Computed values

We ran r2SCAN on Cu3AsS4 (space group R3m, No. 160) and found that its average volume per atom is 19 Å^3/atom. As measured, Cu3AsS4 (Pmn21) has a volume of 18.37 Å³/atom (diffraction). We ran r2SCAN on Zn4O3S (space group I-42m, No. 121) and found that its volumetric mass density is 5.27 g/cm3, its decomposition energy (negative if stable) is 67 meV/atom and its cohesive energy Ec is 3.55 eV atom⁻¹. We ran r2SCAN on FeGe16Si6O48P (space group C2, No. 5) (remark: the magnetic order is undecided) and found that its magnetic moment per atom is 0.1 μ_B/atom. We ran r2SCAN on Cu3Sc (space group Pmmn, No. 59) and found that its average volume per atom is 14 Å^3/atom. When a (210)-oriented surface of TiSi (space group Pnma, No. 62) is calculated with r2SCAN, the surface energy γ is 1.9 J m-2. When Si5As6O25 (space group R3, No. 146) is calculated with r2SCAN, the B0 is 75 GPa. When a (010)-oriented surface of MgDyCsSe3 (space group Cmcm, No. 63) is calculated with r²SCAN+rVV10 (remark: 4f levels left out), the E_vac − E_VBM is 3.6 eV. We ran r2SCAN on a (20-1)-oriented surface of AlNa3O3 (space group C2/m, No. 12) and found that its surface energy γ is 0.7 J m-2.